Computed values

| crystal | space group | case | functional | result | expt. |
|---|---|---|---|---|---|
| Ta₃AlB₈ | P6/mmm, #191 | on the lattice of Mg3AlB8 | DFT-PBEsol | density of states within about 0.4 eV of the Fermi level 0.247 states/eV per atom | - |
| ZrTiN₂O | C2/m, #12 | - | DFT-r2SCAN | volume 12.2 Å³ per atom | - |
| CoCu₂In₂ | P3m1, #156 | at 4 GPa | BLYP | volume 17.1 Å³ per atom | - |
| Au₄AgSn₃ | Pmm2, #25 | - | DFT-r2SCAN | formation energy -0.08 eV per atom | - |
| ordered MoAs₀.₅P₀.₅ | Pmc2₁, #26 | - | HISS | theoretical band gap 0.00 eV | - |
| wurtzite BeO | P63mc | +4.5% shear strain between [1-100] and [11-20] | DFT-PBEsol | static dielectric constant 7.1 | unstrained BeO (P63mc): static permittivity 7.35 (293 K, dielectric measurement at 2 MHz) |
| Zr₂AgAl | P4/mmm, #123 | - | DFT-HSE06 | theoretical band gap 0.00 eV | - |
| cubic perovskite BaMoO₃ | - | -3% uniaxial strain along [111] | DFT-HSE06 | density of states within about 0.2 eV of the Fermi level 0.315 states/eV per atom; energy relative to the unstrained cell 8.506 meV/atom; uniaxial stress, positive in tension -7.030 GPa | - |
| SrBi₂S₄ | Cmcm, #63 | - | DFT-r2SCAN | volume 26.4 Å³ per atom | - |
| magnetite (Fe3O4) | Fd-3m | -3% uniaxial strain along [001] | DFT-PBEsol | net magnetic moment 0.86 μB per atom | unstrained Fe3O4 (inverse spinel, Fd-3m): saturation moment per atom 0.586 μB (low temperature) |
| Pd₄CuGaP | P4/mmm, #123 | - | PET-OMat-S (machine-learned potential) | shear modulus (Hill average) 54.50 GPa; Young's modulus (Hill average) 146.4 GPa; elastic constant C11 211.9 GPa; elastic constant C12 143.7 GPa; elastic constant C13 118.8 GPa; elastic constant C33 219.2 GPa | - |
| Au₃In₂GaO₆ | C2/m, #12 | - | DFT-r2SCAN | density 9.918 g/cm³; mean distance to the nearest neighbour 2.049 Å; lattice constant a 5.557 Å; lattice constant b 9.635 Å; lattice constant c 6.444 Å; β of the conventional cell 106.8 ° | - |